DFT results

1. tetragonal BaTiO$_{3}$: LAK unit-cell parameter a 3.996 Å, cell length c 4.210 Å [experimental value: a = 4, c = 4.03 Å (tetragonal perovskite (E2_1))]
2. monoclinic LaNbO$_{4}$, on the r2SCAN+rVV10 structure: r2SCAN (remark: of the electrons alone, at long wavelengths) index of refraction 2.12, linear birefringence 0.101 [experimental value: refractive index = 2.087 (at 589 nm, least principal value)]
3. Bi$_{3}$O$_{4}$Cl (C2/c), on the r2SCAN structure: HISS calculated energy band gap 4.15 eV [experimental value: optical gap = 2.79 eV (at an unstated temperature, on a powder)]
4. NaYbS$_{2}$ (R$\bar{3}$m): r2SCAN+D3 unit-cell parameter a 3.926 Å, cell length c 19.299 Å [experimental value: a = 3.895, c = 19.831 Å (rhombohedral alpha-NaFeO2 delafossite, hexagonal setting, X-ray diffraction)]